Simulation summary

When NbH2 (Fm-3m) is measured, the volume is 7.92 Å³/atom (diffraction). With GGA-PBEsol, we obtain for fluorite-type niobium dihydride a cell volume per atom of 7.7 A^3/atom.
With r²SCAN, we obtain for GaAlN2 (gallium aluminum nitride) (R3m) (ordered R3m structure with 12% unlike-atom pairs) a cell volume per atom of 10.9 A^3/atom.
Calculations on MgInAlO4 (R3m) with GGA-PBE yield an elastic Debye temperature θ_D of 553.4 K.
With GGA-PBEsol, we obtain for Bi2RuFeO6 (R3) (+1% biaxial strain in the (0001) plane) a lattice strain perpendicular to the (0001) planes of -1.728 %.
Calculations on SnGeSeTe (R3m) (biaxially strained by -1.5% in the (0001) plane) with GGA-PBEsol yield a unit cell dimension a of 4.115 Å, a unit-cell edge length c of 21.21 Å, a mass per unit volume of 6.372 g cm⁻³, a mean nearest-neighbour distance of 2.831 Å, a shortest Ge nearest-neighbour distance of 2.830 Å and a maximum first-shell Ge–neighbour separation r_max of 2.965 Å.
Calculations on cubic perovskite rubidium manganese fluoride (Pm-3m) (ε_[110] = +3%, uniaxial) with DFT-LDA yield a total magnetic moment per atom of 0.00 μ_B/atom.
Calculations on NiCdZnO3 (nickel cadmium zinc oxide) (Imm2) with GGA-PBE yield a ΔH_f of -0.95 eV/atom.
When Lu (P63/mmc) is measured, the density is 9.84 g/cm³ (α, hcp, 293 K) and a = 3.503, c = 5.551 Å (α, hcp). Calculations on hexagonal close-packed lutetium with GGA-PBEsol yield a mass per unit volume of 10.53 g cm⁻³, a mean nearest-neighbour distance of 3.338 Å, a unit cell dimension a of 3.449 Å, a unit-cell edge length c of 5.358 Å and an average Lu-site bond length (12 nearest neighbors) of 3.394 Å.